## sodium lutetium sulfide (NaLuS2) [No. 166]
DFT (PBEsol) results
ε_s: 13

## BeMgGeTe4 [I-4]
DFT (PBEsol) results
minimum optical phonon frequency ω_min at the Γ point (imaginary modes negative): 52.42 cm-1

## D1a WNi4, +2.4% [110] uniaxial strain
AM05 results
volume: 11 Å³/atom
observed: unstrained WNi4 (I4/m): volume = 11.67 Å³/atom (diffraction)

## Mg2Pb3S3Se2 [No. 166], +1% isotropic strain within the (10-10) plane
DFT (PBEsol) results
elastic strain energy: 1.475 meV per atom
mean in-plane stress σ_∥ (positive = tensile): 0.998 GPa

## ordered Mg0.5Zn0.5O [No. 160], -1.5% biaxial strain in (0001), no Poisson relaxation
rigid-ion Morse (force field) results
elastic strain energy: 5.400 meV per atom
mean in-plane stress σ_∥ (positive = tensile): -5.031 GPa

## ordered Ge0.5Si0.5O2 [No. 65], sheared by +3% between the [001] and [100] axes
DFT (PBEsol) results
minimum optical phonon frequency ω_min at the Γ point (imaginary modes negative): 180.3 cm-1
mean κ_lat (T = 300 K): 48.13 W/m-K
average lattice thermal conductivity of the isotopically pure crystal at 300 K: 50.43 W/m-K

## Mo2Pt3Ag3 [Amm2]
MVS results
electronic DOS in a window of about ±0.2 eV centered on the Fermi energy: 1.078 states/eV per atom

## HfZrCr4 [F-43m]
DFT (PBEsol) results
calculated energy band gap: 0.0 eV

## Pt3Ag [No. 12]
PET-OMAD-S (machine-learned potential) results
volume: 15 Å³/atom
observed: Pt3Ag (Pm-3m): volume = 14.83 Å³/atom (diffraction)

## Zr2InN MAX phase, +1.5% [0001] uniaxial strain
DFT-LDA results
electronic DOS in a window of about ±0.2 eV centered on the Fermi energy: 0.401 states/eV per atom

## Al2SiS [No. 122]
DFT (PBEsol) results
single-crystal elastic constant C13: 52.48 GPa
single-crystal elastic constant C33: 103.1 GPa
single-crystal elastic constant C44: 42.68 GPa
Poisson's ratio (Hill): 0.293
polycrystalline longitudinal sound velocity: 7.168 km/s
polycrystalline transverse sound velocity: 3.879 km/s

## RuMo3CN [No. 44], in the unit cell of TiMo3CN
HSE06 hybrid DFT results
calculated energy band gap: 0.0 eV

## CsAlC2S3O3 [No. 1]
HSE06 hybrid DFT results
calculated energy band gap: 3.0 eV

## LaScPt2Zn [No. 119], -1.5% isotropic strain within the (001) plane
HSEsol results
volume: 20 Å³/atom

## molybdenum disulfide (MoS2) [No. 187]
PBEsol+DMFT results
largest long-lived d-shell local moment in the paramagnetic state: 0.026 μB
largest instantaneous d-electron local moment: 1.726 μB

## Sr2ThS4 [No. 65]
DD-RSH-CAM+SOC results
calculated energy band gap: 4.3 eV

## Ta4CoGe [I422]
DFT (PBEsol) results
volume: 16 Å³/atom

## Na2ScSbSe4 [No. 10]
r2SCAN meta-GGA results
heat of formation: -1.3 eV atom⁻¹

## Ca2PtPd [No. 123]
HSE06 hybrid DFT results
single-crystal elastic constant C13: 49.07 GPa
single-crystal elastic constant C33: 77.31 GPa
single-crystal elastic constant C44: 26.96 GPa
Poisson's ratio (Hill): 0.319
polycrystalline longitudinal sound velocity: 3.665 km/s
polycrystalline transverse sound velocity: 1.888 km/s

## KIF2 [No. 194], +3% isotropic strain within the (10-10) plane
PET-MAD-S 1.6 (machine-learned potential) results
remark: without LO-TO splitting
highest optical phonon frequency at Γ: 470 cm-1

## MnZnSi [No. 129]
r2SCAN-L results
remark: not the ground state
calculated energy band gap: 0.0 eV

## ZrPdIn5 [P4/mmm]
WC results
calculated energy band gap: 0.0 eV

## Ti3Si [No. 221]
HSE06 hybrid DFT results
remark: doubtful
mean Fermi speed: 2.949 10⁵ m/s

## MgCu3In2 [No. 164]
r2SCAN meta-GGA results
ρλ figure of merit for c-axis transport: 11.22 10⁻¹⁶ Ω m²

## BaRh2GeAs [No. 107]
MACE-MPA-0 (machine-learned potential) results
remark: without LO-TO splitting
highest optical phonon frequency at Γ: 235 cm-1

## Ba2YPdO6 [No. 225]
MACE-MPA-0 (machine-learned potential) results
heat of formation: -2.3 eV atom⁻¹

## trirutile-type MgBi2O6, +2% [001] uniaxial strain
PET-OMat-S+D3(BJ) (machine-learned potential) results
volume: 13 Å³/atom

## HgZn2SSe2 [Cm]
DFT (PBEsol) results
heat of formation: -0.5 eV atom⁻¹

## ordered GaP0.75As0.25 [No. 156], +0.5% isotropic strain within the (11-20) plane
HSE06 hybrid DFT results
calculated energy band gap: 1.8 eV
observed: GaP0.75As0.25 (alloy, F-43m): band gap = 2.12 eV (300 K, indirect, single-crystal epitaxial film, optical measurement)

## Au2Ni3 [No. 139], pressure: 3 GPa
PBEsol+DMFT results
largest long-lived d-shell local moment in the paramagnetic state: 0.417 μB
largest instantaneous d-electron local moment: 1.027 μB
quasiparticle mass enhancement 1/Z: 2.672

## Y2TaNbO8 [No. 5]
PET-OMAD-S (machine-learned potential) results
polycrystalline transverse sound velocity: 3.276 km/s
Debye temperature Θ_D from the average sound velocity: 474.9 K

## half-Heusler TiIrSb [No. 216], -1.2% [110] uniaxial strain
mBJ results
calculated minimum direct band gap: 1.819 eV
observed: unstrained TiIrSb (F-43m): smallest direct gap = 2.4 eV (powder, diffuse reflectance)